LiYO2 (P4/nmm) was studied in DFT-LDA, where its mean atomic volume equals 11.8 Å^3/atom. Experimentally, LiYO2 (P21/c) has a volume of 12.87 Å³/atom (diffraction).
Al6CoCr4Fe (No. 38) (using the FeRu4CoAl6 cell parameters) was studied in GGA-PBEsol, where its DOS near E_F (about ±0.4 eV) equals 0.623 states/eV per atom, its spin polarisation near the Fermi level equals -26.13 % and its maximum atom-resolved spin moment equals 2.453 μ_B.
Within HSE, Ag2Br4KRb5 (No. 12) (uniaxial [100] strain of -0.75%) (remark: doubtful) is found to have a directionally averaged hole effective mass (harmonic mean) of 1.371 m_0.
Mg2PtSr (No. 63) was studied in PET-OMat-S (machine-learned potential), where its K_0 equals 40 GPa.